DFT results

Task: estimate the r²SCAN+D3(BJ) result for GaSeBr (space group P2_1/m).
Answer: calculated bandgap 2.15 eV

Q: What does CAM-B3LYP+SOC give for ordered In0.4Ga0.4Al0.2Sb (space group R3m)?
A: The calculated bandgap is 2.18 eV.

Task: estimate the DFT (r2SCAN) result for Ba3CaTe4 (space group Cmmm) (-2% biaxial strain in the (001) plane).
Answer: calculated bandgap 1.82 eV

Task: estimate the HISS+SOC result for ZrGe (space group Cm) (at 3 GPa).
Answer: calculated bandgap 0.00 eV
Experimentally, ZrGe (Pnma) at ambient pressure has a band gap of 0 eV (metallic, no gap).

Q: What does HISS+SOC give for LuCuAl (space group P63mc) (on the lattice of LuCuSn)?
A: The calculated bandgap is 0.00 eV.

Q: What does HSE12s give for InGa5ScSb7 (space group R3m) (on the lattice of InGa5AlSb7)?
A: The calculated bandgap is 0.77 eV.

Q: What does hybrid DFT (HSE06) give for BaBeAsH (space group P3m1)?
A: The calculated bandgap is 2.13 eV.

Task: estimate the RS-DDH result for Zn2SnSe4 (space group I-4).
Answer: calculated bandgap 1.75 eV

Task: estimate the HISS result for V3S5Se (space group P3m1).
Answer: calculated bandgap 0.00 eV

Q: What does DFT (LDA) give for Ga3P2Sb (space group I-4m2) (at 3 GPa)?
A: The calculated bandgap is 0.57 eV.
Experiment gives Ga3P2Sb (alloy, F-43m) a band gap of 1.65 eV (film).

Q: What does r²SCAN0 give for RbCN (space group Pmmn)?
A: The calculated bandgap is 7.96 eV.

Task: estimate the TASK result for Cd2SnSe2S2 (space group Fmm2).
Answer: calculated bandgap 2.57 eV

Task: estimate the evGW@r²SCAN result for stannite Ag2ZnGeSe4.
Answer: calculated bandgap 0.80 eV

Q: What does DFT (PBEsol) give for CdHg2In3Sb3Te3 (space group Cm)?
A: The calculated bandgap is 0.00 eV.

Task: estimate the hybrid DFT (HSE06) result for Cu2SiS3 (space group Imm2).
Answer: calculated bandgap 1.22 eV
In the lab, Cu2SiS3 (phase not stated) shows a band gap of 2.56 eV.

Q: What does GW (G0W0 from PBE) give for ZrSnO4 (space group Cmmm) (at 8 GPa)?
A: The calculated bandgap is 4.10 eV.

Task: estimate the hybrid DFT (HSE06) result for KIF2 (space group P6_3/mmc) (+1.5% biaxial strain in the (10-10) plane).
Answer: calculated bandgap 2.99 eV

Task: estimate the r²SCANh+SOC result for MgGa2HfO6 (space group R3) (-1.2% uniaxial strain along [11-20]).
Answer: calculated bandgap 5.28 eV

Q: What does r²SCAN+rVV10 give for SnWS2Se2 (space group P-6m2)?
A: The calculated bandgap is 0.00 eV.

Q: What does HSE12s give for MoIr5 (space group Cmmm)?
A: The calculated bandgap is 0.00 eV.

Q: What does HSE03 give for VPd3 (space group Fmmm)?
A: The calculated bandgap is 0.00 eV.

Q: What does M05 give for Na4Br3Cl (space group Pm-3m)?
A: The calculated bandgap is 6.95 eV.

Q: What does rVV10 give for ordered PbBrI0.5Cl0.5 (space group Pm)?
A: The calculated bandgap is 2.17 eV.

Q: What does hybrid DFT (HSE06) give for ordered ScAl0.5In0.5 (space group Fm-3m) (on the lattice of Sc2ZnIn)?
A: The calculated bandgap is 0.00 eV.

Task: estimate the hybrid DFT (HSE06) result for TaWNb8 (space group P-1).
Answer: calculated bandgap 0.00 eV

Task: estimate the hybrid DFT (HSE06) result for TlMgInI2Br4 (space group C2) (on the lattice of TlCdInI2Br4).
Answer: calculated bandgap 3.23 eV

Q: What does hybrid DFT (HSE06) give for Ga2SbBi (space group P-4m2) (on the lattice of In2SbBi)?
A: The calculated bandgap is 0.00 eV.

Q: What does DFT (PBEsol) give for ordered Mo0.25W0.75O3 (space group Pm) (+1.6% biaxial strain in the (001) plane) (remark: doubtful: two programs disagree under PBEsol)?
A: The calculated bandgap is 0.75 eV.

Q: What does DFT (LDA) give for MgTiAuZn (space group F-43m) (on the lattice of MgZrAuZn)?
A: The calculated bandgap is 0.00 eV.

Task: estimate the optB86b-vdW result for Be2PN3 (space group Cmc2_1) (-0.75% uniaxial strain along [001]).
Answer: calculated bandgap 4.97 eV

Task: estimate the r²SCANh result for ordered Cd0.5Mg0.5S (space group Pmn2_1) (-1.2% uniaxial strain along [001]).
Answer: calculated bandgap 3.11 eV

Q: What does GW (G0W0 from HSE06) give for ordered In0.75Al0.25P0.5Sb0.5 (space group Cmm2) (on the lattice of In3AlP2As2)?
A: The calculated bandgap is 1.15 eV.